Computed values

| formula | space group | case | theory | average volume per atom [Å^3/atom] | expt. |
|---|---|---|---|---|---|
| NiAs-type NiTe | - | (0001)-plane biaxial strain: +0.5% | GGA-PBEsol | 17.8 | unstrained NiTe (P63/mmc): volume = 18.15 Å³/atom (diffraction) |
| rhombohedral BiTaBa6Na2O12 | #148 | - | MACE-MPA-0+D3(BJ) (machine-learned potential) | 17.1 | - |
| cubic TiSrO3 | #221 | ε_[111] = +3%, uniaxial | rigid-ion Morse (force field) | 12.3 | unstrained TiSrO3 (Pm-3m): volume = 11.91 Å³/atom (diffraction) |
| rhombohedral Ti3Hf2CN4 | #160 | - | SevenNet-l3i5 (machine-learned potential) | 10.6 | - |
| Sc3In2GaN6 | C2/m | - | PET-OMAD-S (machine-learned potential) | 11.4 | - |
| monoclinic Cd2ZnMg3S3Se3 | #8 | ε_[010] = -1.5%, uniaxial | GGA-PBE | 25.1 | - |
| orthorhombic Fe2NbZr | #38 | - | GGA-PBEsol | 14.7 | - |
| orthorhombic MoHfSi | #62 | - | GGA-PBEsol | 16.2 | - |